{"formula": "tetragonal TiCu₂Cs₂Se₄", "sg": "#132", "case": "-3% biaxial strain in the (001) plane", "measured": "unstrained TiCu2Cs2Se4 (P42/mcm): volume 27.08 Å³/atom (153 K, diffraction)", "xc": "PBEsol", "volume [Å³ per atom]": 26}
{"formula": "rhombohedral BiFeO3", "sg": "R3c", "case": "+1% biaxial strain in the (0001) plane", "measured": "unstrained BiFeO3 (R3c): volume 12.47 Å³/atom (295 K, diffraction)", "xc": "PBE", "volume [Å³ per atom]": 13}
{"formula": "orthorhombic MoTiB₃", "sg": "#63", "xc": "PBEsol", "volume [Å³ per atom]": 9}
{"formula": "orthorhombic AlB₂P₃", "sg": "#63", "xc": "rev-vdW-DF2", "volume [Å³ per atom]": 18}
{"formula": "monoclinic Zn₄SbB₃O₁₀", "sg": "#8", "xc": "PET-MAD-S 1.6 (machine-learned potential)", "volume [Å³ per atom]": 11}
{"formula": "monoclinic Ni₃PdGe₄", "sg": "#6", "case": "-0.8% biaxial strain in the (010) plane", "xc": "PET-OMat-S (machine-learned potential)", "volume [Å³ per atom]": 14}
{"formula": "rhombohedral Ta₃Hf₂C₅", "sg": "#166", "case": "-0.5% uniaxial strain along [1-100]", "xc": "RPBE", "volume [Å³ per atom]": 12}
{"formula": "rhombohedral InSc₃O₆", "sg": "#146", "xc": "PBEsol", "volume [Å³ per atom]": 12}
{"formula": "monoclinic Pt₂GeSi", "sg": "#11", "xc": "PET-OMat-S (machine-learned potential)", "volume [Å³ per atom]": 16}
{"formula": "orthorhombic TiZrSi₄", "sg": "#59", "case": "+2% biaxial strain in the (010) plane", "xc": "PBE", "volume [Å³ per atom]": 16}
{"formula": "orthorhombic Mg₃B₅C", "sg": "#38", "case": "+1.2% biaxial strain in the (010) plane", "xc": "PBE", "volume [Å³ per atom]": 9}
{"formula": "orthorhombic TlMn₂K₃", "sg": "#64", "xc": "PBE", "volume [Å³ per atom]": 40}
{"formula": "monoclinic Zn₅MgO₆", "sg": "#8", "case": "+1.2% uniaxial strain along [100]", "xc": "MACE-MPA-0+D3(BJ) (machine-learned potential)", "volume [Å³ per atom]": 12}
{"formula": "orthorhombic ZrCe₂O₆", "sg": "#71", "case": "+1% biaxial strain in the (100) plane", "xc": "MACE-MPA-0 (machine-learned potential)", "volume [Å³ per atom]": 13}
{"formula": "hexagonal AlNbN₂", "sg": "#174", "xc": "SevenNet-l3i5 (machine-learned potential)", "volume [Å³ per atom]": 11}
{"formula": "monoclinic Al₂Ga₂P₃As", "sg": "#6", "case": "+1.2% biaxial strain in the (100) plane", "xc": "PBEsol", "volume [Å³ per atom]": 21}